| Compound | Symmetry | System | Theory | Remark | Highest optical phonon frequency at Γ [1/cm] | expt. |
|---|---|---|---|---|---|---|
| scheelite-type barium tungstate | I4<sub>1</sub>/a | external pressure of 3 GPa | DFT (r2SCAN) | without LO-TO splitting | 947 | BaWO4 (scheelite, I41/a) at ambient pressure: highest zone-centre phonon = 926 cm⁻¹ (single crystal, 300 K, Raman scattering) |